| Formula | Symmetry | System | Method | Result | measured |
|---|---|---|---|---|---|
| Hg$_{2}$SO$_{4}$ | P2/c | - | r²SCAN+D3(BJ) | unit-cell edge length a 6.336 Å; b 4.394 Å; cell length c 8.363 Å | a = 6.28, b = 4.427, c = 8.367 Å (X-ray diffraction, on the paper's own axes) |
| InCu$_{2}$ScO$_{4}$ | P$\bar{3}$m1 | Zn dopant on an In site ($\mathrm{Zn_{In}}$), under -1% of biaxial strain in the (0001) plane, 1 in 4 | PBEsol | unit-cell edge length a 3.220 Å; cell length c 11.41 Å; mean dopant–neighbour distance over the 6 closest atoms 2.120 Å; volume change per atom -0.607 % | - |
| HgPtMgSi | P6$_{3}$mc | Zn dopant on a Hg site ($\mathrm{Zn_{Hg}}$), 1 in 8 | PBE | unit-cell edge length a 4.307 Å; cell length c 8.995 Å; mean dopant–neighbour distance over the 11 closest atoms 2.827 Å; volume change per atom -1.146 % | - |
| In2GaAlO6 | P-6m2 | Pb substituting for In, 1 in 8 | PBEsol | unit-cell edge length a 3.309 Å; cell length c 12.04 Å; mean dopant–neighbour distance over the 6 closest atoms 2.301 Å; volume change per atom 1.570 % | - |
| AuPd | R$\bar{3}$m | - | PBE | unit-cell edge length a 2.875 Å; cell length c 13.92 Å | - |
| beta-SbO2 | C2/c | - | PBEsol | unit-cell edge length a 12.07 Å; b 4.870 Å; cell length c 5.407 Å; crystal density 6.647 g/cm^3; mean nearest-neighbour distance 2.006 Å; interaxial angle β in the conventional cell 104.7 deg | a = 12.057, b = 4.835, c = 5.384 Å (single crystal, single-crystal X-ray diffraction, on the paper's own axes); SbO2 (cervantite, Pna21): density 6.64 g/cm³ (synthetic) |
| SnPb$_{4}$SeTe$_{4}$ | Imm2 | - | PBE | unit-cell edge length a 4.569 Å; b 6.475 Å; cell length c 22.95 Å; crystal density 7.518 g/cm^3; mean nearest-neighbour distance 3.167 Å; shortest interatomic distance d$_{min}$ 3.068 Å | - |
| ordered Ge$_{0.75}$Si$_{0.25}$O$_{2}$ | C2 | Al dopant on a Ge site ($\mathrm{Al_{Ge}}$) (site 2 of 2), 1 in 6 | r2SCAN | unit-cell edge length a 7.139 Å; b 7.133 Å; cell length c 6.995 Å; mean dopant–neighbour distance over the 4 closest atoms 1.744 Å; volume change per atom 2.156 % | - |
| MgZnO2 | P3m1 | Ga substituting for Zn, 1 in 9 | r2SCAN | unit-cell edge length a 3.269 Å; cell length c 5.152 Å; mean dopant–neighbour distance over the 4 closest atoms 1.891 Å; volume change per atom 0.837 % | - |
| MoSiO$_{4}$ | Cmmm | - | PBEsol | unit-cell edge length a 6.343 Å; b 6.548 Å; cell length c 2.686 Å; crystal density 5.597 g/cm^3; mean nearest-neighbour distance 1.810 Å; shortest interatomic distance d$_{min}$ 1.765 Å | - |
| rhombohedral Cr$_{2}$S$_{3}$ | R$\bar{3}$ | P dopant on a S site ($\mathrm{P_{S}}$), 1 in 18 | r2SCAN | unit-cell edge length a 5.957 Å; cell length c 16.67 Å; mean dopant–neighbour distance over the 4 closest atoms 2.415 Å; volume change per atom -0.442 % | - |
| AlCu$_{5}$ | C2/m | - | PBE | unit-cell edge length a 13.15 Å; b 2.702 Å; cell length c 4.377 Å; crystal density 7.668 g/cm^3; mean nearest-neighbour distance 2.563 Å; interaxial angle β in the conventional cell 106.3 deg | - |
| ordered In$_{0.25}$Al$_{0.125}$Ga$_{0.625}$ | Fmmm | - | PBE | unit-cell edge length a 6.180 Å; b 8.285 Å; cell length c 12.97 Å | - |
| ordered ZnS$_{0.75}$Se$_{0.25}$ | P3m1 | - | r2SCAN | unit-cell edge length a 3.854 Å; cell length c 12.66 Å; crystal density 4.453 g/cm^3; mean nearest-neighbour distance 2.347 Å; shortest interatomic distance d$_{min}$ 2.330 Å | - |
| Pt$_{2}$CoFe | Cmmm | Ni dopant on a Co site ($\mathrm{Ni_{Co}}$) (next to 2 Co, 2 Fe and 8 Pt), 25% Ni | PBEsol | unit-cell edge length a 5.361 Å; b 29.39 Å; cell length c 2.680 Å; mean dopant–neighbour distance over the 12 closest atoms 2.650 Å; volume change per atom -0.143 % | - |
| ScIn2AlO6 | R3 | Ga substituting for Al, 1 in 4 | PBE | unit-cell edge length a 5.344 Å; cell length c 14.22 Å; mean dopant–neighbour distance over the 6 closest atoms 2.033 Å; volume change per atom 0.983 % | - |